DFT results

- chalcopyrite ZnSiP2: r2SCAN volume 18.9 Å³/atom
- CdBe5Se6 (space group P-4m2): HSE06 theoretical least direct gap 3.23 eV, theoretical band gap with spin-orbit coupling 3.12 eV, density 4.66 g/cm³, energy above competing phases 44 meV/atom
- DyTaON2 (space group Pna21): r2SCAN density 10.46 g/cm³, energy above competing phases 20 meV/atom
- SnTe (space group R3m): r2SCAN+rVV10 shear modulus 24 GPa, Young's modulus 60 GPa; vs observed: SnTe (Fm-3m): shear modulus 20.8 GPa (isotropic average of measured elastic constants), Young's modulus 51.2 GPa (ultrasonic pulse echo)
- InGaO3 (space group R3c), carriers: electrons: PBEsol, with HSE06's band energies acoustic phonons' share of the electrons' resistance, to the nearest 5% 15 %, electrons' density-of-states mass on HSE06's bands 0.23 mₑ
- Ba4Bi3TeO12 (space group R-3): r2SCAN+rVV10, from the optical spectrum plasma energy of the free electrons 1.34 eV
- ordered Mg0.2Zn0.8O (space group I4/m): r2SCAN, averaged at 300 K, over all directions mean hole mass 1.28 mₑ
- ordered W0.5Mo0.5O3 (space group R3), (11-20) surface: r2SCAN+U surface energy 0.76 J/m2
- CsCoMn2O6 (space group C2/m): r2SCAN+U volume 14.9 Å³/atom
- TiMo2 (space group P-3m1), (10-12) surface: r2SCAN+rVV10 surface energy 3.18 J/m2
- BiScS3 (space group P21/m): r2SCAN+rVV10 (remark: with spin-orbit coupling) energy above competing phases 53 meV/atom
- Sc2RuB2 (space group Cmmm): r2SCAN volume 12.7 Å³/atom